Task: estimate the LAK result for a neutral Al interstitial in Al8PAs5Sb2 (space group Pm) (48-atom cell).
Answer: theoretical widest band gap in the vicinity of the Fermi level 0.972 eV and theoretical energy separation between the highest filled and lowest empty states 0.000 eV

Q: What does r2SCAN give for In replacing Ge in La$_2$Rh$_3$Ge (space group R-3m) (1-in-4 replacement)?
A: The DOS within ~0.4 eV of E$_F$ is 0.490 states/eV per atom.

Task: estimate the r2SCAN+SOC result for the TaH$_2$ (111) surface (space group Fm-3m) (15.6 Å slab).
Answer: DOS within ~0.2 eV of E$_F$ 0.363 states/eV per atom

Task: estimate the r2SCAN result for the KCNSe (010) surface (space group P2$_1$/c) (11.2 Å slab) (remark: doubtful: the cell isn't fully relaxed).
Answer: valence band maximum below the vacuum level 5.76 eV

Q: What does HSE06 give for Sr2ZrTaO6 (space group Fm-3m)?
A: The DOS within ~0.4 eV of E$_F$ is 0.167 states/eV per atom, the G$_{VRH}$ is 84.49 GPa, the aggregate Young's modulus Y (VRH) is 219.7 GPa, the C$_{11}$ is 371.6 GPa, the C$_{12}$ is 88.97 GPa and the C$_{44}$ is 59.07 GPa.

Q: What does r2SCAN give for the AgIn$_2$Te$_3$I (010) surface (space group Cm) (8.9 Å slab)?
A: The theoretical energy band gap is 1.35 eV.

Q: What does r2SCAN+SOC give for Cd replacing In in Rh$_7$In (space group Fm-3m) (1-in-4 replacement) (remark: doubtful: it includes the strain energy of another functional's geometry)?
A: The ΔE$_{sub}$ is 0.92 eV.

In the lab, CdCN2 (R-3m) shows a volume of 13.10 Å³/atom (diffraction).
Q: What does PBEsol give for CdCN$_2$ (space group I-42d)?
A: The V/N is 16.7 A^3/atom.

Task: estimate the HSE06 result for CoCu$_3$ (space group C2/m) (remark: doubtful: it includes the strain energy of another functional's geometry).
Answer: E$_{form}$ 0.05 eV/atom

Task: estimate the N12 result for a neutral missing Al atom (next to 6 Al, 6 Cu and 2 Ni) in NiCu$_5$Al$_6$ (space group Cmmm) (36-atom supercell, referenced to the pure elements).
Answer: E$_f$ 0.97 eV

Task: estimate the optPBE-vdW result for Si replacing Ti in Ti$_3$InN (space group Pm-3m) (1-in-24 replacement) (remark: doubtful: the moment doesn't fit the electron count, so bands are partly filled on this k-mesh).
Answer: net spin magnetisation per cell 3.071 μB and largest atomic spin magnetic moment 0.180 μB

Task: estimate the LDA result for a neutral missing Ir atom in Ru$_2$IrCuAl$_4$ (space group P4/mmm) (32-site supercell).
Answer: DOS within ~0.4 eV of E$_F$ 0.316 states/eV per atom

Q: What does HISS give for a sheet of WSTe?
A: The theoretical widest band gap in the vicinity of the Fermi level is 1.893 eV and the theoretical energy separation between the highest filled and lowest empty states is 1.893 eV.

Q: What does PBEsol give for the IrGe (100) surface (space group Pnma) (13.9 Å slab)?
A: The vacuum work function is 4.86 eV.

Q: What does PBEsol give for a neutral Te-on-Se antisite in Y2TeSe (space group P63/mmc) (32-atom cell)?
A: The DOS within ~0.4 eV of E$_F$ is 0.355 states/eV per atom.

Task: estimate the HSEsol+SOC result for the ordered Cd$_{0.2}$Hg$_{0.4}$Zn$_{0.4}$S (11-20) surface (space group R3m) (4.0 Å slab) (remark: doubtful: it includes the strain energy of another functional's geometry).
Answer: γ$_{surf}$ 0.27 J m-2

Task: estimate the HISS result for the ordered Mg$_{0.2}$Hg$_{0.4}$Zn$_{0.4}$Te (11-20) surface (space group R3m) (4.5 Å slab).
Answer: electron affinity (EA) 3.15 eV

Q: What does PET-OMat-S (machine-learned potential) give for Rh$_4$CoNi$_5$ (space group C2/m)?
A: The E$_{form}$ is 0.05 eV/atom.

Task: estimate the PBEsol result for Y8Cu3Au3Zn2 (space group I4/mmm).
Answer: E$_{form}$ -0.50 eV/atom

Q: What does r2SCAN give for a substitutional Ge impurity in alpha-Fe (1-in-32 replacement) (remark: doubtful: it includes the strain energy of another functional's geometry)?
A: The ΔE$_{sub}$ is -0.85 eV.

Q: What does MACE-MPA-0 (machine-learned potential) give for Co$_5$GaB$_2$ (space group Immm)?
A: The K$_0$ is 210 GPa.

Q: What does r2SCAN+SOC give for a neutral missing Ga atom in Pt$_5$GaP (space group P4/mmm) (28-atom supercell, referenced to the pure elements) (remark: doubtful: it includes the strain energy of another functional's geometry)?
A: The E$_f$ is 2.31 eV.

Q: What does HISS+SOC give for the AgCuAl$_2$Se$_4$ (100) surface (space group I-42m) (5.6 Å slab)?
A: The theoretical energy band gap is 1.88 eV.

Q: What does SevenNet-0 (machine-learned potential) give for Sr$_3$PdP$_4$ (space group Immm)?
A: The K$_0$ is 57 GPa.

Q: What does HSE06 give for a neutral missing Ti atom in TiIr$_2$Cu (space group P4/mmm) (32-site supercell)?
A: The DOS within ~0.4 eV of E$_F$ is 0.670 states/eV per atom.

Q: What does PBEsol+SOC give for the UPt$_3$ (0001) surface (space group P6$_3$/mmc) (7.4 Å slab) (remark: doubtful)?
A: The vacuum work function is 4.47 eV.

As measured, AuAl (distorted MnP (B31) type, P21/m) has a density of 11 g/cm³ (X-ray density, Guinier X-ray diffraction).
Task: estimate the r2SCAN result for AuAl (space group I4/mcm).
Answer: unit cell dimension a 8.747 Å, lattice parameter c 4.784 Å, density ρ 8.128 g/cm³, nearest-neighbor distance averaged over all atoms 2.560 Å and shortest interatomic distance 2.560 Å

Task: estimate the r2SCAN result for a neutral Sn-on-Ge antisite (next to 3 Si and 1 Sn) in Sn$_2$Si$_4$C$_3$Ge$_3$ (space group P1) (24-site supercell).
Answer: mean outward NN displacement Δr around the defect 0.127 Å and greatest distance moved by any host atom 0.133 Å

Q: What does HSE06 give for Re replacing Pt (next to 3 Pt and 3 Te) in mitrofanovite Pt$_3$Te$_4$ (space group R-3m) (1-in-12 replacement)?
A: The ΔE$_{sub}$ is 2.68 eV.

Task: estimate the r2SCAN+D3(BJ)-ATM result for Cd3 S1 Se1 Te1 (space group #9).
Answer: theoretical widest band gap in the vicinity of the Fermi level 1.137 eV and theoretical energy separation between the highest filled and lowest empty states 1.137 eV

Task: estimate the PBEsol result for a neutral missing H atom in KH$_2$N (space group P2$_1$2$_1$2) (32-atom supercell, referenced to the pure elements).
Answer: E$_f$ 2.58 eV

Q: What does r2SCAN give for a neutral missing Zr atom (4-fold site) in Zr$_3$Ge$_2$ (space group P4/mbm) (30-site supercell)?
A: The mean outward NN displacement Δr around the defect is -0.004 Å and the greatest distance moved by any host atom is 0.170 Å.